MACE-MPA-0 (machine-learned potential) predicts that magnesium titanate (space group R3m) has an atomic volume of 12.1 A^3/atom. Experimentally, MgTiO3 (R-3) has a volume of 10.25 Å³/atom (diffraction).